Crystal & Symmetry & Case & experimental value & Theory & Volume [Å³/atom] \\
\hline
orthorhombic SrCdF4 & No. 63 & - & - & GGA-PBEsol & 17.3 \\
orthorhombic SrMgSn2Se4 & No. 65 & biaxially strained by +3% in the (100) plane & - & DFT-LDA & 25.7 \\
hcp Au & - & - & volume = 17.77 Å³/atom (diffraction) & GGA-PBEsol & 17.0 \\
NbMoWReSe8 & Pmm2 & +0.75% biaxial strain in the (010) plane & - & HSE06+D3(BJ) & 19.0 \\
orthorhombic Cu2CaGeTe4 & No. 42 & - & - & MACE-MPA-0 (machine-learned potential) & 31.1 \\
SrCa3SiGe & Pm & - & - & r²SCAN & 29.2 \\
Pd2Sb & Cmc21 & - & - & GGA-PBEsol & 17.1 \\
orthorhombic Mg3CdF8 & No. 65 & - & - & PET-OMat-S (machine-learned potential) & 12.5 \\
monoclinic Cr2Ir & No. 12 & - & - & GGA-PBEsol & 12.2 \\
tetragonal CaAgAsS4 & No. 82 & - & - & r²SCAN & 27.7 \\
Cu2HgSnS4 & I-42m & at 4 GPa & - & GGA-PBEsol & 19.9 \\
orthorhombic CrRuP & No. 62 & pressure: 5 GPa & - & r²SCAN & 13.0 \\
orthorhombic CsNaMgPb & No. 40 & uniaxial [001] strain of -1.5% & - & GGA-PBEsol & 39.5 \\
orthorhombic GaAl4PAs4 & No. 44 & - & - & PET-OMAD-S (machine-learned potential) & 22.3 \\
monoclinic ZrTa2WC4 & No. 12 & - & - & HSE & 11.2 \\
rhombohedral TiRhCoGe & No. 160 & biaxially strained by +0.8% in the (0001) plane & - & SevenNet-l3i5 (machine-learned potential) & 13.7 \\
tetragonal Al3PAs2 & No. 119 & - & - & MN15 & 21.7 \\
Zr8Co2N & C2/m & +1.2% uniaxial strain along [010] & - & GGA-PBEsol & 18.3 \\
cubic TiIr2Al & No. 225 & - & - & LAK & 14.6 \\
hexagonal LiSe & No. 194 & - & - & HSE & 19.3 \\
tetragonal FeCo8 & No. 139 & uniaxial [100] strain of -0.8% & - & GGA-PBEsol & 10.5 \\
cubic Sr4Te3S & No. 221 & uniaxial [001] strain of +1% & - & GGA-PBEsol & 34.3 \\
tetragonal Pb4HgTe5 & No. 139 & - & - & PET-MAD-S 1.6 (machine-learned potential) & 34.0 \\
rhombohedral Li5HF4 & No. 166 & - & - & PET-MAD-S 1.6+D3(BJ) (machine-learned potential) & 7.8 \\